monoclinic YN2 in C2/c, #15, on the lattice of LaN2 | PBEsol | density of states within about 0.2 eV of the Fermi level 0.463 states/eV per atom | Drude plasma energy (mean over directions) 4.490 eV | resistivity times mean free path, ρλ (mean over directions) 12.39 10⁻¹⁶ Ω m²
tetragonal Ir3Ti2Mg in P4/mmm, #123 | BEEF-vdW | formation energy -0.78 eV/atom
rhombohedral Sb2S2Se in R-3m, #166, -2.25% biaxial strain in the (0001) plane, other dimensions held | LDA (remark: doubtful: it relaxed to a cell whose proportions differ from the given one's by over 8%) | calculated band gap 0.00 eV; vs measured: Sb2S2Se (alloy, Pnma): band gap = 1.42 eV (film, optical transmission)
RaCd2Sb2 in P-3m1, at 6 GPa | PBEsol | volume 29.1 Å³/atom
Li3ScAs2 in P-3m1 | PET-MAD-S 1.6 (machine-learned potential) | bulk modulus 58 GPa
trigonal ZnCdSeTe in P3m1, #156, -4.5% biaxial strain in the (0001) plane | PBEsol | lowest optical phonon at the zone centre (negative if imaginary) 20.21 cm⁻¹
Sn2GeSi5 in P-42m, +4.5% uniaxial strain along [110], other dimensions held | MN15-L | calculated smallest direct gap 0.348 eV
cubic BiSnCu in F-43m, #216 | LDA | elastic constant C11 114.8 GPa | elastic constant C12 53.89 GPa | elastic constant C44 -1.29 GPa
tetragonal ZnAg2GeTe4 in I-4, #82, +3.6% shear strain between [100] and [001] | MACE-MPA-0 (machine-learned potential) | lowest optical phonon at the zone centre (negative if imaginary) 30.61 cm⁻¹
orthorhombic AlIn3N3Sb in Pmm2, #25 | r²SCAN | formation energy -0.06 eV/atom
tetragonal cobalt distannide (CoSn2) in I4/mcm, #140 | PBEsol | resistivity from phonons at 300 K (in the basal plane) 10.81 μΩ cm | resistivity from phonons at 300 K (along c) 23.21 μΩ cm | electron-phonon coupling constant λ 0.244 | electrons' mean free path at 300 K 11.59 nm
monoclinic PdLiCsO2 in C2/m, #12 | PBEsol (remark: without LO-TO splitting) | highest zone-center phonon frequency 570 cm-1
CaLa2O4 in Fd-3m | SevenNet-l3i5+D3(BJ) (machine-learned potential) | longitudinal speed of sound in a polycrystal 5.393 km/s | transverse speed of sound in a polycrystal 2.726 km/s | elastic Debye temperature 344.8 K
tetragonal rhodium monoboride (RhB) in I4/mmm, #139 | PET-OMat-S (machine-learned potential) | volume 12.3 Å³/atom
tetragonal Ni2HfSi2 in I4/mmm, #139, at 15 GPa | PBEsol (remark: without LO-TO splitting) | highest zone-center phonon frequency 583 cm-1
hexagonal VZrB4 in P6/mmm, #191 | rVV10 | density of states within about 0.2 eV of the Fermi level 0.331 states/eV per atom